Computed values

* LiHo3S4 (#221): DFT (r2SCAN) formation energy -2.23 eV per atom
* orthorhombic MnCoSi (Pnma): DFT (r2SCAN) shear modulus 93 GPa, Young's modulus 236 GPa
* Sr2ZnN2 (#139): DFT (r2SCAN) density 4.70 g/cm³, cohesive energy 3.64 eV/atom
* WIr3Si4 (#12): DFT (r2SCAN) formation energy -0.58 eV per atom
* Cu2ZnO3 (#119): r2SCAN+U shear modulus 26 GPa, Young's modulus 74 GPa
* AgPF6 (#225): DFT (r2SCAN) shear modulus 5 GPa, Young's modulus 14 GPa
* MgNiZrO4 (#91): r2SCAN+U largest atomic moment 1.65 μB
* Ba4Mn2As2Te3 (I4/mmm): r2SCAN+rVV10 magnetic moment 0.00 μB per atom
* Cs2S2 (#71): r2SCAN+rVV10 volume 41.5 Å³ per atom; vs experiment: volume 43.97 Å³/atom (diffraction)
* PrEuTiO4 (Pc): r2SCAN+U (remark: 4f moments left out; the magnetic order is undecided) largest atomic moment 6.63 μB, magnetisation 0.83 T, size of the spin polarisation at Fermi level 77 %, lead of parallel spins over the best other order -5 meV per magnetic atom
* Hf2CuSi3 (#62): DFT (r2SCAN) density 8.97 g/cm³, energy above competing phases 150 meV/atom, cohesive energy 5.57 eV/atom, states at Fermi level 0.34 per eV per atom
* Ag2CuPO4 (#14): r2SCAN+rVV10 (remark: the magnetic order is undecided) magnetic moment 0.12 μB per atom
* BiSbSe4 (#2): r2SCAN+rVV10 volume 27.6 Å³ per atom
* FeCo2 (#71): revTPSS magnetic moment 1.96 μB per atom
* (001)-oriented Mn2Ir surface (#139): DFT (r2SCAN) surface energy 1.66 J/m²
* Sc3Se5 (#63): r2SCAN+rVV10 magnetic moment 0.00 μB per atom
* Ni4Pd13Sn3 (#99): DFT (r2SCAN) volume 14.7 Å³ per atom
* ScTiCoPd5 (P4/mmm), double counting: fixed, bands: r2scan, kelvin: 600: r2SCAN+DMFT at 600 K with a fixed double counting, paramagnetic paramagnet's gap by DMFT 0.0 eV, paramagnet's largest lasting local moment along one axis by DMFT 0.91 μB
* HgBeSe2 (#15): r2SCAN+rVV10 magnetic moment 0.00 μB per atom
* BaBe(BF4)F3 (#4): DFT (r2SCAN) formation energy -3.60 eV per atom
* LaCo4Ru (#65): DFT-PBEsol formation energy 0.06 eV per atom
* Co3In7 (#229): DFT (r2SCAN) bulk modulus 75 GPa
* CsCoO2 (#43): r2SCAN+U density 5.18 g/cm³, energy above competing phases 27 meV/atom
* VMn2Co3B3 (Pmma): DFT (r2SCAN) density 7.31 g/cm³, cohesive energy 5.29 eV/atom, states at Fermi level 0.379 per eV per atom